According to DFT-PBEsol, Mg2CdZnS4 (space group P-42m) has a volume of 22.2 Å³ per atom.
According to DFT-PBEsol, AgNa2LaI6 (space group R3) (remark: without LO-TO splitting) has a highest zone-center phonon of 147 cm⁻¹.
According to HSE06+D3, Ga2TeS (space group P-3m1) has a calculated smallest direct gap of 1.523 eV.
According to DFT-HSE06, BaY3Al8 (space group P3m1) has a calculated band gap of 0.00 eV.
According to DFT-r2SCAN, 1T-palladium ditelluride (uniaxial strain ε = -2% along [11-20]) has a lowest optical phonon at the zone centre (negative if imaginary) of 77.03 cm⁻¹.
At the DFT-r2SCAN level, silver gallium diselenide (space group Amm2) shows a volume of 22.6 Å³ per atom. Experiment gives AgGaSe2 (I-42d) a volume of 24.42 Å³/atom (diffraction).
According to DFT-PBEsol, InGa3As4 (space group Pm) has a formation energy of -0.26 eV per atom.
According to DFT-PBEsol, La2PtGa (space group P4/mmm) has a lowest optical phonon at the zone centre (negative if imaginary) of 61.27 cm⁻¹.